DFT results

Formula  Space group  Case  Method  Calculated VBM–CBM gap [eV]  measured
Al3PAsSb  C222  -2% uniaxial strain along [010]  HSE06  1.58  -
Ba2Y2O5  C2/m  -  ωB97X  9.25  -
FrRb2TaO4  I-42m  +2% biaxial strain in the (001) plane, other dimensions held  MN15-L  3.08  -
AgAlO2  P63/mmc  -  MS2  1.56  AgAlO2 (Pna21): band gap = 2.83 eV
TiNbVW  F-43m  +0.75% biaxial strain in the (001) plane  PBEsol  0.00  -
LaNiSiN  P4/nmm  -  BEEF-vdW  0.00  -
SrAlAuS3  Cmcm  -  vdW-DF  1.48  -
Cu2CdGeTe2Se2  C2  -  AM05  0.00  -